Simulation summary

silica (space group C2, monoclinic) / PBEsol (remark: without LO-TO splitting) / highest-frequency Γ mode without LO–TO splitting 1193 cm⁻¹; vs expt.: SiO2 (rutile (stishovite), P42/mnm): highest zone-centre phonon 967 cm⁻¹ (Raman scattering)